DFT results

Calculations on GaAl₆P₂As₅ (Imm2, orthorhombic) with r²SCAN (remark: doubtful) yield a conduction-band effective mass of 0.36 m₀. With HSE06, we obtain for La₄SnPbO₁₀ (P2/m, monoclinic) (uniaxial ε_[010] = +4.5%, ε_⊥ = 0) a conduction-band effective mass of 0.44 m₀. With r²SCAN, we obtain for Ga₂Al₄P₃As₃ (Pm, monoclinic) (-0.5% biaxial strain parallel to (001)) a conduction-band effective mass of 0.34 m₀. Measurements on Ga2O3 (alpha (corundum, rhombohedral), R-3c) find an electron mass of 0.297 m_e (film, in the basal plane, infrared ellipsometry). With HSE06, we obtain for α-Ga₂O₃ (-2.4% biaxial strain parallel to (101̄0)) a conduction-band effective mass of 0.27 m₀. With r²SCAN, we obtain for Ga₃Al₃P₄As₂ (P3m1, trigonal) a conduction-band effective mass of 0.36 m₀. With mTASK, we obtain for SnF₄ (C2/c, monoclinic) (at 2 GPa) a conduction-band effective mass of 0.63 m₀. With LMBJ, we obtain for PbGe2Cl6 (C2/m) (-3% uniaxial strain along [100], other dimensions held) a conduction-band effective mass of 0.67 m₀. With r²SCAN, we obtain for modified spinel Zn₂SiO₄ a conduction-band effective mass of 0.32 m₀. Calculations on B₅PAs₃Sb (R3m, rhombohedral) (-0.5% biaxial strain parallel to (0001)) with GFN1-xTB (tight binding) yield a conduction-band effective mass of 0.38 m₀. Calculations on Pb₂ZnSTe₂ (I4/mmm, tetragonal) with r²SCAN yield a conduction-band effective mass of 0.20 m₀. Calculations on B2 CsBr (-2.4% biaxial strain parallel to (110)) with TPSS yield a conduction-band effective mass of 0.32 m₀. Calculations on Ag2InF5 (Cmcm) with LDA yield a conduction-band effective mass of 0.46 m₀. With GGA-PBEsol, we obtain for Mg₃Y₂O₆ (R3m, rhombohedral) a conduction-band effective mass of 0.47 m₀. With r²SCAN+D3(BJ), we obtain for C₁₀H₈Cl₂F₂N₂Pt (P1̄, triclinic) (at 1.5 GPa) a conduction-band effective mass of 1.94 m₀. With GGA-PBEsol, we obtain for Hf₂ZrSnO₈ (I4̄2m, tetragonal) a conduction-band effective mass of 0.86 m₀. Calculations on C18H10Cl2O2S2 (P-1) (at 3 GPa) with r²SCAN+D3(BJ) (remark: doubtful) yield a conduction-band effective mass of 4.51 m₀.